DFT results

BCoFe in Ima2
functional: LDA
total magnetic moment per atom: 0.90 μB per atom

ordered MnSe0.5Te0.5 in P-6m2, (11-20) in-plane biaxial strain of -0.5%
functional: LDA
total magnetic moment per atom: 0.00 μB per atom

Cl3Fe in Pm-3m, external pressure of 8 GPa
functional: SCAN
total magnetic moment per atom: 0.00 μB per atom

FeO4Sb in Cmmm, ε_[010] = -1.2%, uniaxial
functional: HSE06
total magnetic moment per atom: 0.00 μB per atom

Hf2O8TiV in Cm, (100) plane strained biaxially by +2%, remaining dimensions unchanged
functional: PBEsol
total magnetic moment per atom: 0.08 μB per atom

Ca3BiNiO6 in C2/c
functional: PBE+U
total magnetic moment per atom: 0.09 μB per atom

Cl4CrCs2 in I4/mmm, (001) plane strained biaxially by +2%, remaining dimensions unchanged
functional: PBEsol
total magnetic moment per atom: 0.57 μB per atom

Ge2LaMn2 in I4/mmm, (001) in-plane biaxial strain of -1.5%
functional: LDA
total magnetic moment per atom: 0.66 μB per atom
observed: Ge2LaMn2 (I4/mmm): net moment = 0.624 μB/atom (roughly, the net moment of a noncollinear order, at 10 K, by SQUID magnetometry, on a single crystal)

CaO8V4 in R-3m
functional: vdW-DF
total magnetic moment per atom: 0.43 μB per atom

AsCrILi in P3m1
functional: HSEsol
total magnetic moment per atom: 0.75 μB per atom

Ge2HfV in R-3m
functional: LDA (VWN)
total magnetic moment per atom: 0.00 μB per atom

spinel Cr2FeS4, external pressure of 10 GPa
functional: PBEsol
total magnetic moment per atom: 0.30 μB per atom
observed: Cr2FeS4 (spinel, Fd-3m) at ambient pressure: saturation moment per atom = 0.214 μB

cubic perovskite CoO3Sr
functional: PBEsol
total magnetic moment per atom: 0.49 μB per atom
observed: saturation moment per atom = 0.5 μB (cubic perovskite)

BaFe2I2P2 in Immm, ε_[100] = -0.5%, uniaxial
functional: PBEsol
total magnetic moment per atom: 0.34 μB per atom

Fe2Ni3Pt3 in P4mm, ε_[001] = -1%, uniaxial
functional: PBEsol
total magnetic moment per atom: 1.16 μB per atom

HfNbO8V2 in C2/m, magnetic ordering: ferromagnetic
functional: PBE
total magnetic moment per atom: 0.25 μB per atom